{"compound": "Pt₃Ni", "space_group": "No. 166", "system": "(112̄0) slab, t_film = 6.8 Å", "method": "DFT-r2SCAN", "mean distance to the nearest neighbour [Å]": 2.560, "distance between the film's outermost nuclei [Å]": 5.254, "shortest distance between two atoms [Å]": 2.490}
{"compound": "CsPO₂H₂", "space_group": "No. 62", "system": "(100) slab, t_film = 12.7 Å", "method": "DFT-r2SCAN", "ionization energy [eV]": 5.9}
{"compound": "TiSn2TaS8", "space_group": "P2/m", "system": "sheet, 1 layer", "method": "r2SCAN+D3(BJ)-ATM", "remark": "doubtful", "density of states within about 0.2 eV of the Fermi level [states/eV per atom]": 0.169}
{"compound": "MgPb2S2Se", "space_group": "I4/mmm", "system": "Sb substituting for Se, 1 in 5", "method": "DFT (LDA)", "remark": "doubtful", "net spin moment of the cell [μB]": 0.003, "largest spin moment on one atom [μB]": 0.001}
{"compound": "SrAuAg", "space_group": "No. 62", "system": "barium replacing strontium (Ba_Sr), 1 of 8 replaced", "method": "MACE-MPA-0 (machine-learned potential)", "substitution energy [eV]": 0.2}
{"compound": "Si-III", "system": "(110) slab, H-passivated thin film, t = 9.3 Å", "method": "DFT (LDA)", "calculated band gap [eV]": 0.4, "measured": "bulk Si (Ia-3): band gap 0.03 eV (far-infrared transmission)"}
{"compound": "Hf5In3", "system": "(110) film, about 11 Å thick ({100} on the underlying cubic axes)", "method": "DFT-PBEsol", "lattice constant a [Å]": 4.346, "lattice constant b [Å]": 17.97, "mean distance to the nearest neighbour [Å]": 3.021, "height between the outermost atoms [Å]": 8.932}
{"compound": "ordered Ba₀.₂₅Ca₀.₇₅Se", "space_group": "No. 123", "method": "rev-vdW-DF2", "mean electron mass [m_e]": 0.36}
{"compound": "LiBeAs", "space_group": "No. 186", "system": "(112̄0) slab, t_film = 9.6 Å", "method": "DFT-HSE06", "surface energy [J/m2]": 0.9}
{"compound": "Co₃Cu₄", "space_group": "No. 107", "system": "(100) slab, t_film = 6.2 Å", "method": "DFT-PBEsol", "net moment [μB/atom]": 0.7}
{"compound": "InAl3As2Sb2", "space_group": "P-4m2", "system": "neutral As-on-Al antisite (next to 2 As and 2 Sb), 32-atom cell", "method": "DFT-r2SCAN", "mean outward shift of the defect site's first shell of neighbours [Å]": 0.120, "largest shift of a host atom [Å]": 0.157}
{"compound": "Ir₂Ni₁₀CuAu₃", "space_group": "No. 47", "method": "DFT-PBEsol", "remark": "doubtful", "density of states within about 0.4 eV of the Fermi level [states/eV per atom]": 1.607, "spin polarisation near the Fermi level [%]": -20.54, "largest spin moment on one atom [μB]": 0.365}
{"compound": "RuB2", "space_group": "Pmmn", "method": "DFT-PBEsol", "density of states within about 0.2 eV of the Fermi level [states/eV per atom]": 0.216}
{"compound": "Ti3MoCo2", "space_group": "P4/mmm", "method": "MACE-MPA-0 (machine-learned potential)", "volume [Å³/atom]": 14}
{"compound": "LaRuIn", "space_group": "No. 189", "method": "DFT-r2SCAN", "density of states within about 0.2 eV of the Fermi level [states/eV per atom]": 0.689}
{"compound": "MgSc₂Al₉", "space_group": "No. 123", "system": "neutral antisite magnesium on the scandium sublattice (Mg_Sc), 48-atom host supercell, chemical potentials taken from the elemental phases", "method": "DFT-r2SCAN", "defect formation energy [eV]": 2.1}